Computed values

Within r²SCAN+rVV10, actinium oxybromide (space group P4/nmm) is found to have a magnetic moment of 0.00 μB per atom.

Ho<sub>4</sub>NiBi<sub>3</sub> (space group Pmm2) (NSP calculation) was studied in r²SCAN, where its density equals 9.69 g/cm³ and its states at Fermi level equals 0.414 per eV per atom.

Within GGA-PBE, ScPd<sub>2</sub>Ga(111) (space group Fm-3m) is found to have a surface energy of 1.35 J/m².

a GaAs region 1 µm thick with a doping level of 2 × 10¹⁵ cm⁻³ was studied in golden-rule ionisation rates on PBE orbitals with energies matched to HSE06, where its electrons' ionisation threshold equals 3.29 eV.

Na2ThTe3 (space group C2/c) was studied in HSE, where its calculated band gap equals 1.99 eV.

Within VASP (PBE), 0.65 µm of AlP, doped to 1e15 cm⁻³ is found to have a breakdown voltage of 39.5 V and an electrons' ionisation threshold of 3.20 eV.

Within r²SCAN, against HSE06's band edges, Mn on Mg's site in MgAl2O4 spinel (space group Fd-3m) is found to have a defect's donor level, below the conduction-band bottom of 4.76 eV.

PrNi<sub>2</sub>P<sub>2</sub>(103) (space group I4/mmm) was studied in RPBE, where its adsorption energy of C by RPBE equals 3.18 eV, its adsorption energy of CH3 by RPBE equals 0.87 eV and its adsorption energy of C less that of CH3 by RPBE equals 2.32 eV.

Within GGA-PBE, Ba<sub>3</sub>PbO (space group Imma) (NSP calculation) is found to have a calculated band gap of 0.00 eV.

Within r²SCAN, RbKNb<sub>2</sub>N<sub>4</sub> (space group Pbca) is found to have a volume of 18.6 Å³ per atom.

Within r²SCAN, BaNb2O3(PO4)2 (space group Cm) is found to have a magnetic moment of 0.00 μB per atom.

HfO2: monoclinic HfO2 with 4 O added, structure 0745c8 was studied in our DFT code (PBEsol), where its energy from the start equals -0.33 eV.

WOSe<sub>2</sub> (space group P4/mbm) was studied in r²SCAN+rVV10, where its density equals 7.55 g/cm³, its energy above competing phases equals 176 meV/atom, its cohesive energy equals 5.07 eV/atom and its states at Fermi level equals 0.06 per eV per atom.

A hydrogen interstitial defect in RbLiZnO<sub>2</sub> (space group C2/m) was studied in the study of a defect in DD-RSH-CAM (on r²SCAN's structures), where its interstitial hydrogen's donor level below the conduction-band bottom, by DD-RSH-CAM equals 1.22 eV, its defect's acceptor level by DD-RSH-CAM, above the valence-band top equals 4.50 eV and its defect's deepest level by DD-RSH-CAM, from the nearer band edge equals 1.22 eV.

Within r²SCAN+D4, titanium(III) oxyfluoride (space group P2<sub>1</sub>/c) is found to have a volume of 11.4 Å³ per atom.

AlB2-type yttrium diboride was studied in GGA-PBE, where its magnetic moment equals 0.00 μB per atom.

Sc<sub>2</sub>OsZn (space group Fm-3m) was studied in r²SCAN+rVV10, where its calculated band gap equals 0.00 eV.

Within r²SCAN+rVV10, Ca3NCl3 (space group Pm-3m) is found to have a density of 2.61 g/cm³, an energy above competing phases of 159 meV/atom and a cohesive energy of 4.32 eV/atom.

RhInSn (space group F-43m) was studied in r²SCAN, where its magnetic moment equals 0.00 μB per atom.

Within r²SCAN+rVV10, SrBe<sub>3</sub>O<sub>4</sub> (space group P-62c) is found to have a volume of 10.1 Å³ per atom. In the lab, it shows a volume of 10.21 Å³/atom (diffraction).

BaAlAc<sub>3</sub>Te<sub>3</sub> (space group Pm-3m) was studied in r²SCAN+rVV10, where its density equals 6.60 g/cm³, its energy above competing phases equals 24 meV/atom, its cohesive energy equals 4.61 eV/atom and its states at Fermi level equals 0.28 per eV per atom.

The (100) surface of ThGa2 (space group P4/nmm) was studied in GGA-PBE, where its surface energy equals 0.96 J/m².

sodium hydroxide (space group P2<sub>1</sub>) was studied in r²SCAN+rVV10, where its magnetic moment equals 0.00 μB per atom.

Within r²SCAN+rVV10, MgRh<sub>3</sub>H<sub>4</sub> (space group Pm-3m) is found to have a density of 8.69 g/cm³, an energy above competing phases of 18 meV/atom, a cohesive energy of 3.78 eV/atom and a states at Fermi level of 0.41 per eV per atom.

Within r²SCAN, Na<sub>9</sub>Li<sub>19</sub>Si<sub>7</sub>O<sub>28</sub> (space group P1) is found to have a calculated band gap of 3.64 eV.

the anion-first Al<sub>3</sub>InAs<sub>4</sub>/AlGaAsSb interface with AlGaAsSb under +1% strain was studied in our DFT code (LDA) (remark: positive if it keeps its carrier in the second material), where its valence band offset equals 0.471 eV and its conduction band offset equals 0.281 eV.

Si: silicon with 3 N added and 1 Si removed, in charge state +1, structure b23367 was studied in r²SCAN, where its energy from the start equals -1.79 eV.

Within our DFT code (PBEsol), SiC: 4H-SiC with 3 Cl and 1 Si added, in charge state +2, structure 4f125a is found to have an energy from the start of 3.03 eV.

Within golden rule on k·p from HSE with spin-orbit coupling, exact exchange interpolated by composition, GaSb at a strain of +0.3% is found to have a radiative coefficient B of 1.80 10⁻¹⁰ cm³/s.

Eu<sub>2</sub>NiRhI (space group P-6m2) was studied in r²SCAN+rVV10 (remark: the magnetic order is undecided), where its magnetic moment equals 2.76 μB per atom.

Within our DFT code (PBE-D4), Cu on framework Ga in siliceous CHA zeolite with 1 Ge is found to have a binding of CO of 151 kJ/mol, a binding of CO2 of 41.3 kJ/mol, a density of 1.82 g/cm³ and a largest sphere that passes of 3.1 Å.

Within r²SCAN+rVV10, the (100) surface of KBaPt4 (space group F-43m) is found to have a surface energy of 1.36 J/m².